DFT results

GGA-PBE run on α-tin finished: volume per atom = 37 Å3/atom; vs experiment: volume 34.19 Å³/atom (diffraction)
GGA-PBE run on α-cesium chloride finished: volume per atom = 37 Å3/atom; vs experiment: volume 34.84 Å³/atom (diffraction)
GGA-PBE run on Sc3In2N5 (C2/m) finished: volume per atom = 12 Å3/atom
DFT-LDA run on monoclinic GaAlO3 (C2/m, No. 12) finished: volume per atom = 10 Å3/atom
GGA-PBEsol run on MgZnSe2 (P3m1) finished: volume per atom = 24 Å3/atom
PBE+D3(BJ) run on HfSeTe (P3m1) finished: volume per atom = 26 Å3/atom
GGA-PBEsol run on LiVOS (R3m, No. 160) finished: volume per atom = 11 Å3/atom
r2SCAN+D3(BJ) run on AsPI6 (R3, No. 146) finished: volume per atom = 40 Å3/atom
PET-OMat-S (machine-learned potential) run on Nb4N5 (I4/m, No. 87) finished: volume per atom = 12 Å3/atom; vs experiment: volume 11.28 Å³/atom (diffraction)
DFT-LDA run on tetragonal tin monoxide finished: volume per atom = 16 Å3/atom; vs experiment: volume 18.13 Å³/atom (296 K, diffraction)
PBE+D3(BJ) run on InGaTe2 (Pm, No. 6) finished: volume per atom = 32 Å3/atom
GGA-PBEsol run on Ga3P2Sb (P3m1, No. 156) finished: volume per atom = 23 Å3/atom
rigid-ion Morse (force field) run on MgZnSi2O6 (R3, No. 146) finished: volume per atom = 9 Å3/atom
r2SCAN meta-GGA run on ZrLi (P4/nmm, No. 129) finished: volume per atom = 22 Å3/atom
PET-OMAD-S (machine-learned potential) run on Li2Pt3B (P4_332, No. 212) finished: volume per atom = 13 Å3/atom; vs experiment: volume 12.84 Å³/atom (diffraction)
revTPSS run on Al4P2AsSb (Pm, No. 6) finished: volume per atom = 23 Å3/atom